1. hcp Co in P63/mmc, -4.5% biaxial strain in the (0001) plane: r2SCAN density of states within about 0.2 eV of the Fermi level 0.808 states/eV per atom, mean Fermi velocity 3.885 10⁵ m/s, spin polarisation near the Fermi level -72.14 %, largest spin moment on one atom 1.922 μB [experimental value: unstrained Co (P63/mmc): ordered moment = 1.71 μB (powder, for Co)]
2. Si2CGe in I-42d, No. 122, biaxially strained by +1.5% in the (100) plane: PBEsol (remark: without LO-TO splitting) highest zone-center phonon 685 cm-1
3. Si6C in R3m, No. 160, uniaxially strained by -0.75% along [11-20]: PBEsol mean transverse strain 0.185 %
4. rutile HfO2 in P42/mnm, No. 136: RPBE (remark: doubtful: it includes the strain energy of another functional's geometry) energy relative to the Pca21 structure -32.47 meV/atom